Formula & Space group & System & lab value & Theory & Computed smallest direct gap [eV] \\
\hline
Bi$_{2}$OS$_{2}$ & Ibam, No. 72 & - & Bi2OS2 (P4/nmm): optical gap 0.99 eV (from a Tauc plot that assumes a direct transition, at an unstated temperature, by diffuse reflectance, on a powder) & DFT-HSE06 & 2.283 \\
Cs2GeCl5I & I4mm & - & - & DFT-HSE06 & 2.440 \\
HfS$_{3}$ & P2$_{1}$/m, No. 11 & +3% uniaxial strain along [010] & HfS3 (monoclinic ZrSe3-type, P21/m): smallest direct gap 2.3 eV (nanostructure, UV-vis-NIR absorption) & SOGGA11-X & 3.887 \\
CdSnTe$_{2}$ & P3m1, No. 156 & -1.5% biaxial strain in the (0001) plane & - & DFT-r2SCAN & 0.258 \\